| Compound | Symmetry | Case | experiment | Theory | Remark | Result |
|---|---|---|---|---|---|---|
| pyrite-type osmium(IV) sulfide | Pa-3, No. 205 | - | - | PBEsol | - | theoretical electronic gap between occupied and empty levels 0.000 eV |
| CaY2Te2Se2 | P2/m, No. 10 | Bi substituting for Se (Bi_Se), 1 out of 8 | - | r2SCAN | doubtful: it includes the strain energy of another functional's geometry | substitutional energy 3.51 eV |
| 1T-NbS2 | P-3m1 | under +1% of biaxial strain in the (0001) plane | NbS2 (P-3m1): a = 3.42, c = 5.938 Å (film, 293 K, synchrotron powder XRD) | PBE+D3(BJ) | - | lattice constant a 3.350 Å; unit-cell edge length c 5.716 Å |
| MoSi2-type Hf2Cu | I4/mmm | (001) surface, 22.3 Å film | - | WC | - | density of electronic states g(E) within roughly 0.2 eV on either side of the Fermi level 1.153 states/eV per atom |
| (11-20)-oriented ferroelectric lithium metatantalate surface | R3c, No. 161 | 7.7 Å thick | - | PBE | - | ionization energy 6.98 eV |
| (11-20)-oriented YAlInN3 surface | P3m1, No. 156 | 9.7 Å thick | - | PBEsol | - | E_vac − E_CBM 3.28 eV |
| InGaSeTe | R3m, No. 160 | Sb substituting for Se (Sb_Se), -2.4% biaxial strain in the (0001) plane (indexed on the ordered cell), 1 in 7 | - | LDA | doubtful: it includes the strain energy of another functional's geometry | substitutional energy 1.47 eV |
| zirconium oxide | Ccce, No. 68 | neutral Zr vacancy defect (Vac_Zr), biaxially strained by +2% in the (110) plane, cell of 24 atoms | - | PBEsol | - | net spin magnetisation per cell 4.001 μB; largest local spin magnetic moment μ_spin 0.507 μB |
| GaSc3O6 | R3, No. 146 | - | - | SevenNet-0 (machine-learned potential) | - | V/N 11.5 Å³/atom |
| GdS | Fm-3m | (110) surface, 7.8 Å film | - | PBEsol | not the ground state | average nearest-neighbor distance 2.712 Å; film thickness measured between the outermost atomic centers 5.970 Å; separation of the closest pair of atoms 2.658 Å |
| (010)-oriented indium monoiodide surface | Cmcm, No. 63 | 12.4 Å thick | - | PBEsol | - | E_vac − E_CBM 3.25 eV |
| (100)-oriented orthorhombic magnesium germanium nitride surface | Pna2_1, No. 33 | 8.3 Å thick | - | PBE | - | specific surface energy 1.57 J m⁻² |
| Li3Ga2AlS5O | Cm, No. 8 | - | - | PBEsol | - | density 3.354 g/cm3; average nearest-neighbor distance 2.292 Å; lattice constant a 5.896 Å; b-axis lattice constant 10.27 Å; unit-cell edge length c 6.285 Å; angle between the a and c axes of the conventional cell 108.9 degrees |
| Ta8N5 | P4/mmm, No. 123 | - | - | PBEsol | - | lattice constant a 4.310 Å; unit-cell edge length c 8.678 Å |
| (110)-oriented TaWMo2 surface | Fm-3m, No. 225 | 6.7 Å thick | - | r2SCAN+SOC | - | density of electronic states g(E) within roughly 0.2 eV on either side of the Fermi level 0.941 states/eV per atom |
| ScTaC2 | R-3m | (11-20) surface, 9.5 Å film | - | LDA | - | workfunction 3.95 eV |
| stishovite (SiO2) | P42/mnm | (001) surface, 12.1 Å film | SiO2 (amorphous): ionisation energy = 9.4 eV | r2SCAN | - | ionization energy 6.95 eV |
| (11-20)-oriented InAl2Sb3 surface | P3m1, No. 156 | 9.0 Å thick | - | AM05 | - | ionization energy 4.62 eV |
| Sc2Ge2Se5 | P-3m1, No. 164 | - | - | rVV10 | - | V/N 24.4 Å³/atom |
| cristobalite-type boron arsenate | - | neutral antisite As on the B sublattice (As_B), supercell size: 30 atoms | - | revPBE+D3(BJ) | - | theoretical largest spacing between adjacent energy levels near the Fermi level 3.005 eV; theoretical electronic gap between occupied and empty levels 3.005 eV |
| indium(II) sulfide | P6_3/mmc, No. 194 | - | InS (β, orthorhombic, Pnnm): band gap = 2.07 eV (indirect) | PBEsol+D3(BJ) | - | theoretical VBM–CBM gap 0.70 eV |
| LaPtGe | I4_1md, No. 109 | - | - | PET-OMat-S (machine-learned potential) | - | V/N 23.4 Å³/atom |
| GeCrTe3 | R-3 | sheet, 1 layer | - | PBEsol | doubtful: it includes the strain energy of another functional's geometry | ΔH_f -0.08 eV per atom |
| Ti2Co2SbAs | P-4m2, No. 115 | - | - | PBEsol | - | alloy formation enthalpy from the F-43m parent compounds TiCoSb and TiCoAs 32.86 meV atom⁻¹ |
| YZnPO | R-3m | (11-20) surface, 7.7 Å film | - | PBEsol | - | theoretical minimum direct band gap 1.421 eV |
| AuInSn2 | - | thin (110)-oriented layer, around 7 Å in thickness, indices relative to the ordered structure's axes | - | WC | - | workfunction 4.06 eV |
| (11-20)-oriented ordered Mg0.5Cd0.5Se surface | R3m, No. 160 | 10.8 Å thick | - | r2SCAN+rVV10 | - | E_vac − E_CBM 3.90 eV |
| GeSb2Se4 | - | Bi substituting for Sb (Bi_Sb) (site 2 of 2) in a sheet, 1 out of 8 | - | vdW-DF-cx | doubtful | ionization energy 5.77 eV |
| Hf2ZrSe6 | C2/m, No. 12 | ultrathin sheet, 1 monolayer | - | rev-vdW-DF2 | doubtful: it includes the strain energy of another functional's geometry | ΔH_f -1.27 eV per atom |
| InSbSeTe2 | R3m | sheet, 2 layers | - | PBE+D3(BJ) | doubtful | ionization energy 5.28 eV |
| stannic oxide | P6_3mc, No. 186 | ultrathin sheet, thickness of 2 layers | bulk SnO2 (P42/mnm): band gap = 3.6 eV (bulk) | rev-vdW-DF2 | - | theoretical VBM–CBM gap 2.13 eV |
| In3GaTe2Se2 | P3m1 | - | - | r2SCAN+D3(BJ) | - | lattice constant a 4.108 Å; unit-cell edge length c 17.21 Å |